crystal	space group	system	theory	remark	top zone-centre optical mode [cm^-1]	expt.
Cd3Te2Cl2	I213	-	PBEsol+D3	without LO-TO splitting	210	-
LaNbO6Sr2	C2/m	-	r²SCAN+D3(BJ)	without LO-TO splitting	766	-
CGeSi2	P-4m2	-0.5% [100] uniaxial strain	r²SCAN	without LO-TO splitting	665	-
Ca4AgZn	P4/mmm	-	PET-OMat-S (machine-learned potential)	without LO-TO splitting	165	-
HfAuSn	F-43m	-	PET-OMat-S (machine-learned potential)	without LO-TO splitting	135	-
BaBeGeO4	Cm	-	GGA-PBEsol	without LO-TO splitting	861	-
N2Y3	R-3m	-	rVV10	without LO-TO splitting	421	-
CSnZr2 MAX phase	P6_3/mmc	-	SevenNet-0 (machine-learned potential)	without LO-TO splitting	458	-
Se4Sn2Te2Zr	P3m1	(0001) plane strained biaxially by -0.75%	r²SCAN+D3(BJ)	without LO-TO splitting	251	-
MgPtRhSc	F-43m	-	PET-MAD-S 1.6 (machine-learned potential)	without LO-TO splitting	296	-
1T-PdSe2	-	-	rev-vdW-DF2	without LO-TO splitting	218	PdSe2 (orthorhombic puckered pentagonal layered, Pbca): highest zone-centre phonon = 271.5 cm⁻¹ (300 K, Raman)
Cu2Pb2Zr	I4/mmm	same cell size and shape as ZrCu2Ge2	r²SCAN	without LO-TO splitting	304	-